DFT results

PBE0 gives Ga4N3P [P-43m] a calculated band gap of 1.4 eV.
HSE06 gives an ultrathin sheet of Ge1 Se2 Sn1 (uniaxial strain εyy = +3.2%, y in-plane and ⊥ shortest lattice vector) (remark: doubtful: the k-points may have missed a band edge, or a crossing of bands) a calculated band gap of 1.2 eV.
PBEsol gives LiAg2Tl [I4/mmm] a calculated band gap of 0.0 eV.
HSE06@PBE gives Nb2O5 [Pmmn] (+2% uniaxial strain along [001]) a calculated band gap of 4.3 eV. Experiment gives Nb2O5 (phase not stated) a band gap of 3.4 eV (n-type).
HSE06@PBE predicts that cubic BaF2 ((110)-plane biaxial strain: -3%) has a calculated band gap of 8.7 eV. Measurements on unstrained BaF2 (Fm-3m) find a band gap of 10.6 eV (probably a direct gap, at 298 K, by two-photon absorption).
HSEsol predicts that cesium lithium oxide (CsLiO) [P63/mmc] has a calculated band gap of 3.0 eV.
HSE06@PBE gives magnesium zinc oxide (MgZn3O4) [I-42m] a calculated band gap of 3.0 eV. When Mg0.25Zn0.75O (alloy, wurtzite, P63mc) is measured, the band gap is 3.8 eV (film, 300 K, optical absorption).
PBE gives BaNbPt4 [F-43m] a calculated band gap of 0.0 eV.
LDA predicts that Cs2ZrF4Br2 [P4/mmm] (-1% uniaxial strain along [001]) has a calculated band gap of 0.0 eV.
BLYP predicts that In3GaPAs3 [R3m] has a calculated band gap of 0.0 eV.
PBE predicts that cadmium manganese telluride (CdMnTe2) [P3m1] (under 1.5 GPa) (remark: doubtful: the gap is so narrow that the bands may be crossed or inverted) has a calculated band gap of 0.1 eV. Experimentally, CdMnTe2 (alloy, F-43m) at ambient pressure has a band gap of 2.1 eV (293 K, optical absorption edge).
AM05 gives calcium cobalt nickel phosphide (CaCoNiP2) [I-4m2] a calculated band gap of 0.0 eV.
HSE06 gives scandium aluminum nitride (Sc3AlN4) [Pm] ((010)-plane biaxial strain: -1%) a calculated band gap of 2.1 eV.
LAK gives iridium platinum palladium silicide (Ir2PtPdSi4) [Pm] a calculated band gap of 0.0 eV.
GW (G0W0 from PBE) predicts that CuPt-ordered GaAlAs2 has a calculated band gap of 1.5 eV.
optB88-vdW gives SnPbZrTiO6 [Imm2] a calculated band gap of 1.6 eV.
PBEsol predicts that Mg2 S1 Se1 [R3m] has a calculated band gap of 2.6 eV.
PBEsol gives 2H-CuScO2 a calculated band gap of 2.3 eV. When CuScO2 (phase not stated) is measured, the optical gap is 3.3 eV.
PBEsol predicts that beta-Fe2PO5 (+0.5% uniaxial strain parallel to [110]) has a calculated band gap of 0.0 eV.
r2SCAN gives S1 Te1 W1 [Pm] (-3% uniaxial strain parallel to [010]) a calculated band gap of 0.0 eV.
vdW-DF2 predicts that tungsten molybdenum telluride (WMo3Te8) [Imm2] has a calculated band gap of 0.8 eV.
PBEsol gives platinum nickel germanide (PtNi3Ge4) [Pm] (+2.25% biaxial strain in (100), no Poisson relaxation) a calculated band gap of 0.0 eV.
r2SCAN gives wurtzite ZnSe [P63mc] a calculated band gap of 1.9 eV. In experiments on it, the band gap is 2.83 eV (wurtzite, 300 K).
HSE06@PBE predicts that Cs1 Ge1 H6 Na1 [F-43m] has a calculated band gap of 1.7 eV.
PBE gives corundum-type In2O3 ((0001)-plane biaxial strain: -2.4%) a calculated band gap of 1.3 eV. When unstrained In2O3 (corundum (α), R-3c) is measured, the optical gap is 3.7 eV.
HSE06 predicts that an ultrathin sheet of Cr1 Ge1 Te3 (remark: doubtful: the step to a band edge, which was taken from another method's bands, may not hold here) has a calculated band gap of 0.8 eV.
optB88-vdW gives scandium copper indium oxide (ScCu2InO4) [P-3m1] a calculated band gap of 0.8 eV.
PBEsol predicts that a sheet of SnSeS (+1.5% biaxial strain in its plane) has a calculated band gap of 0.9 eV.
PBE+D3(BJ) gives Al2 B3 Ga1 N6 [Amm2] (under 3 GPa) a calculated band gap of 1.6 eV.
PBE0@PBE gives Al8P7As [Pmm2] (+2% uniaxial strain along [010]) a calculated band gap of 2.8 eV.
LDA gives A15 Mo3Al a calculated band gap of 0.0 eV. Measurements on Mo3Al (Pm-3n) find a band gap of 0 eV (a metal, no gap).
HSE06@PBE gives orthorhombic WSnO4 (+2.4% biaxial strain in (010), no Poisson relaxation) a calculated band gap of 2.7 eV. Experimentally, unstrained WSnO4 (α (orthorhombic), Pnna) has a band gap of 1.7 eV (indirect, approximate).